DFT results

[PBE] Co2CaSrO5 (space group Pmmm) (remark: doubtful: it includes the strain energy of another functional's geometry): formation energy = -1.76 eV/atom
[HSE06] Al2Ga4P5Sb (space group Pm), on the lattice of Ga4Al2As5Sb: computed Eg^dir = 0.984 eV
[LDA] TaMo3S5Se3 (space group P3m1), +3% biaxial strain in the (0001) plane, other dimensions held: computed band-gap energy = 0.00 eV
[PBE+D3(BJ)] WNbN2Cl2 (space group Cm), +2.4% biaxial strain in the (100) plane: unit-cell edge length a = 11.18 Å, length of lattice vector b = 3.150 Å, c-axis length = 5.462 Å, ρ = 6.563 g/cm^3, mean distance to the closest neighbouring atom = 2.195 Å, min. W–1NN distance = 1.973 Å
[SCAN] PbNbBa2O6 (space group P4/mmm) (remark: doubtful: it includes the strain energy of another functional's geometry): formation energy = -2.62 eV/atom
[r²SCAN] Ga2InP3 (space group Cm), +1.5% uniaxial strain along [100]: computed band-gap energy = 1.49 eV
[r²SCAN] MgCr2O4 (space group I41/amd), +3% biaxial strain in the (001) plane: hole eff. mass (directional harmonic avg.) = 2.201 m0, largest atomic spin magnetic moment = 2.840 μ_B, E_strain = 12.61 meV per atom, mean in-plane stress σ∥ (positive = tensile) = 6.431 GPa [experimental value: unstrained MgCr2O4 (I41/amd): ordered moment 2.08 μB (for Cr, neutron diffraction)]
[PBEsol] 51R-SiC (space group R3m), +1% biaxial strain in the (0001) plane: computed Eg^dir = 2.975 eV [experimental value: unstrained SiC (3C, F-43m): smallest direct gap 6.0 eV (298 K)]
[vdW-DF-C09] ordered PbGe0.5Si0.5O4 (space group C2/m), on the lattice of Sn2GeSiO8 (remark: doubtful): hole eff. mass (directional harmonic avg.) = 7.672 m0
[rSCAN] CuY (space group Pm-3m): D(E) averaged from about 0.2 eV below to about 0.2 eV above EF = 0.556 states/eV per atom, average Fermi velocity = 6.242 10⁵ m/s
[PBEsol] Co2Rh (space group P-3m1): D(E) averaged from about 0.2 eV below to about 0.2 eV above EF = 1.292 states/eV per atom, average Fermi velocity = 3.078 10⁵ m/s, DOS spin polarization near EF = -36.96 %, largest atomic spin magnetic moment = 1.808 μ_B
[PBE] Cr3Fe3Sn2 (space group P-6m2), -1% uniaxial strain along [0001]: D(E) averaged from about 0.2 eV below to about 0.2 eV above EF = 0.706 states/eV per atom, DOS spin polarization near EF = 22.31 %, largest atomic spin magnetic moment = 2.200 μ_B, E_strain = 1.176 meV per atom, uniaxial tensile stress (negative in compression) = -2.457 GPa
[PBEsol] Al3ScO6 (space group R3), +3.6% uniaxial strain along [0001], other dimensions held: mean distance to the closest neighbouring atom = 1.902 Å, min. Al–1NN distance = 1.878 Å, largest Al–ligand distance in the first coordination shell = 2.050 Å
[PW91] Ag2BaO2 (space group I4_1/amd), -0.5% biaxial strain in the (110) plane: V/N = 19.3 Å³/atom
[PBE] Ni5PtFe2Mn2 (space group P4mm), +0.5% uniaxial strain along [001]: total magnetic moment per atom = 1.59 μ_B/atom
[PBEsol] BaFI (space group P4/nmm), on the lattice of BaFBr: mean distance to the closest neighbouring atom = 2.861 Å, mean I-site bond distance (CN = 9) = 3.428 Å
[non-SCC DFTB (tight binding)] stishovite (SiO2) (space group P4_2/mnm), -1.2% uniaxial strain along [110]: V/N = 7.4 Å³/atom [experimental value: unstrained SiO2 (P42/mnm): volume 7.75 Å³/atom (diffraction)]
[HSE06] MnCuO2 (space group P-1): computed band-gap energy = 2.06 eV
[r²SCAN] Gd2O2S (space group I4/mmm): total magnetic moment per atom = 2.80 μ_B/atom
[r²SCAN] Nb3Ta2TiN6 (space group P3m1), -1.6% biaxial strain in the (0001) plane: unit-cell edge length a = 2.894 Å, c-axis length = 17.19 Å, ρ = 10.29 g/cm^3, mean distance to the closest neighbouring atom = 2.194 Å, min. Ta–1NN distance = 2.186 Å, largest Ta–ligand distance in the first coordination shell = 2.215 Å
[rigid-ion Morse (force field)] Zn5MnO6 (space group P3m1): bulk modulus B0 = 137 GPa
[r²SCAN] Co2Hf (space group Fd-3m) (remark: doubtful): total magnetic moment per atom = 0.67 μ_B/atom
[PBEsol] layered perovskite MoSr2O4: D(E) averaged from about 0.2 eV below to about 0.2 eV above EF = 0.356 states/eV per atom
[r2SCAN+D3(BJ)] PtTaSe4 (space group P2/m): ρ = 8.439 g/cm^3, mean distance to the closest neighbouring atom = 2.547 Å, unit-cell edge length a = 5.956 Å, length of lattice vector b = 3.643 Å, c-axis length = 6.275 Å, angle between the a and c axes of the conventional cell = 90.23 degrees
[GFN1-xTB (tight binding)] MoSe2, sheet, +1% uniaxial strain along a shortest lattice vector, other dimensions held: minimum optical phonon frequency ω_min at the Γ point (imaginary modes negative) = 138.6 cm^-1
[r2SCAN+rVV10] WMo3SeTe7 (space group P3m1), -1.5% biaxial strain in the (0001) plane: unit-cell edge length a = 3.456 Å, c-axis length = 28.36 Å, ρ = 8.175 g/cm^3, mean distance to the closest neighbouring atom = 2.681 Å, min. Te–1NN distance = 2.705 Å, largest Te–ligand distance in the first coordination shell = 2.716 Å
[PBEsol] AlPtBa (space group P-6m2), on the lattice of BaPtSb: D(E) averaged from about 0.2 eV below to about 0.2 eV above EF = 0.745 states/eV per atom, average Fermi velocity = 4.385 10⁵ m/s
[PBEsol] ordered Ga0.5Al0.5As (space group Cm): computed band-gap energy = 0.84 eV
[PBE+D3(BJ)] TiS2 (space group P-3m1), on the lattice of SnS2: isotropic shear modulus μ (Hill approximation) = 15.03 GPa, Young's modulus E in the Hill approximation = 29.30 GPa, single-crystal elastic constant C11 = 75.26 GPa, single-crystal elastic constant C12 = 1.54 GPa, single-crystal elastic constant C13 = -4.95 GPa
[PBEsol] TaBaSbO6 (space group F-43m): formation energy = -2.45 eV/atom
[PET-OMat-S (machine-learned potential)] ordered W0.5Mo0.5O3 (space group P4/nmm), +3% biaxial strain in the (001) plane: V/N = 14.8 Å³/atom
[PBEsol] Nb2HfSi3 (space group Cmmm): formation energy = -0.44 eV/atom